First-principles data

| Compound | Space group | Theory | Remark | Result | experiment |
|---|---|---|---|---|---|
| Rb2NaAu3Bi2 | R-3m | r2SCAN+rVV10 | - | theoretical minimum direct energy gap 0.77 eV | - |
| zircon-type LuCrO$_{4}$ | - | r²SCAN | - | net spin moment 0.17 μ_B/atom | - |
| Ta5Co2B12 | Immm | r²SCAN | - | cell volume per atom 8.8 Å³ per atom | - |
| Mg3ZnS4 | I-42m | r2SCANh | - | formation energy from the elements -1.50 eV/atom | - |
| hexagonal Sr$_{2}$GaSi$_{3}$ | P6/mmm, No. 191 | r²SCAN | - | formation energy from the elements -0.46 eV/atom | - |
| orthorhombic BaMgAsH | Pmn2$_{1}$, No. 31 | G₀W₀@r2SCAN | - | theoretical smallest vertical QP gap minus fundamental QP gap (G₀W₀ without e–h interaction) 0.31 eV | - |
| Fe2P-type BaCl$_{2}$ | - | r2SCAN+rVV10 | - | ρ$_{calc}$ 4.00 g/cm3; formation energy with respect to competing phases -2890 meV per atom; E$_{coh}$ 4.64 eV/atom | BaCl2 (Pnma): density 3.9 g/cm³ (298 K), cohesive energy 4.429 eV per atom (298.15 K, enthalpy of atomisation at 298 K) |
| monoclinic GaTaO$_{4}$ | Pc, No. 7 | r2SCAN+rVV10 | - | cell volume per atom 10.1 Å³ per atom | - |
| monoclinic Ba$_{3}$ClF$_{5}$ | P2$_{1}$/m, No. 11 | PBE | - | cell volume per atom 20.4 Å³ per atom | - |
| orthorhombic Mn$_{2}$Fe$_{2}$O$_{5}$ | Cmcm, No. 63 | r²SCAN | - | maximum local magnetic moment 3.99 μB; saturation magnetisation μ_0M_s 0.00 T; absolute DOS spin polarization at E$_{F}$ 100 %; E(lowest non-FM order) − E(FM) -132 meV per magnetic atom | - |
| emplectite (BiCuS$_{2}$) | - | r2SCAN+D4 | - | net spin moment 0.00 μ_B/atom | - |
| rhombohedral Au$_{3}$ZnAl$_{3}$ | R3c, No. 161 | PBE | - | theoretical band gap 0.00 eV | - |
| VTc2Ga | Fm-3m | r²SCAN | - | cell volume per atom 13.8 Å³ per atom | - |
| KY2NiO5 | Pnma | r2SCAN+U | the magnetic order is undecided | maximum local magnetic moment 0.94 μB; saturation magnetisation μ_0M_s 0.10 T; E(lowest non-FM order) − E(FM) 0.0 meV per magnetic atom | - |
| Ta4As2Te3 | R3m | r2SCAN+rVV10 | - | net spin moment 0.00 μ_B/atom | - |
| trigonal LaThBr | P$\bar{3}$m1, No. 164 | r2SCAN+rVV10 | the magnetic order is undecided | maximum local magnetic moment 0.17 μB; saturation magnetisation μ_0M_s 0.09 T; absolute DOS spin polarization at E$_{F}$ 7 %; E(lowest non-FM order) − E(FM) 0.0 meV per magnetic atom | - |
| hexagonal Ac$_{3}$HfAs$_{5}$ | P6$_{3}$/mcm, No. 193 | PBEsol | - | ρ$_{calc}$ 9.12 g/cm3; electronic density of states at the Fermi level N(E$_{F}$) 0.22 per eV per atom | - |
| hexagonal Cu$_{3}$ScS$_{3}$ | P6$_{3}$/mmc, No. 194 | HSE06 | - | ρ$_{calc}$ 4.68 g/cm3; formation energy with respect to competing phases 78 meV per atom | - |
| orthorhombic CsCuS | Cmcm, No. 63 | r2SCAN, on the structure from r2SCAN+rVV10 | - | electronic contribution to the dielectric constant (r2SCAN) 4.02 | - |
| TiFeOsSi | F-43m | r²SCAN | - | formation energy from the elements -0.59 eV/atom | - |
| cubic CsPbF3 | Pm-3m | PBE0 | - | theoretical minimum direct energy gap 4.60 eV; ρ$_{calc}$ 5.72 g/cm3; formation energy with respect to competing phases 9 meV per atom | density 6 g/cm³ |
| tetragonal NaMnO$_{2}$ | I4$_{1}$/a, No. 88 | PBE | - | cell volume per atom 11.1 Å³ per atom | NaMnO2 (C2/m): volume 10.70 Å³/atom (diffraction) |
| double perovskite Ca$_{2}$LuSbO$_{6}$ | - | PBE | - | ρ$_{calc}$ 5.96 g/cm3; E$_{coh}$ 5.60 eV/atom | - |
| Ba3MoO6 | I4/m | r²SCAN | - | net spin moment 0.00 μ_B/atom | - |